## TiTa2NbN4 (R3m), at 6 GPa
PET-MAD-S 1.6 (machine-learned potential) results
V/N: 10.2 Å^3/atom

## Mn₂PbGeO₆ (P4mm)
rev-vdW-DF2 results
remark: doubtful
near-Fermi-level density of states (DOS, window half-width ≈ 0.2 eV): 0.145 states/eV per atom
near-EF spin polarization: 73.59 %

## Ga5PAs4 (R3m)
r²SCAN results
cell length a: 3.976 Å
cell length c: 48.69 Å
volumetric mass density: 5.075 g/cc
average distance from each atom to its closest neighbor: 2.423 Å

## Al5PSb4 (R3m)
PET-OMat-S (machine-learned potential) results
lowest optical-branch frequency at the BZ center (negative for an imaginary mode): 38.39 1/cm

## NiSi (P63/mmc), started as NiAs type
GFN1-xTB (tight binding) results
V/N: 14.2 Å^3/atom
measured: NiSi (Pnma): volume = 12.10 Å³/atom (diffraction)

## CoNiSi4 (P4/mmm), +2% uniaxial strain along [001], other dimensions held
r²SCAN results
near-Fermi-level density of states (DOS, window half-width ≈ 0.2 eV): 0.192 states/eV per atom

## BaH₂GeO₄ (I4̄2d), P = 6 GPa
r²SCAN results
cell length a: 7.440 Å
cell length c: 6.873 Å
volumetric mass density: 4.818 g/cc
average distance from each atom to its closest neighbor: 1.452 Å
avg. NN distance at the Ba site (8 neighbors): 2.722 Å

## Y₂RuLi (Fm3̄m)
MS2 results
near-Fermi-level density of states (DOS, window half-width ≈ 0.2 eV): 0.650 states/eV per atom
mean Fermi velocity ⟨vF⟩: 4.476 10⁵ m/s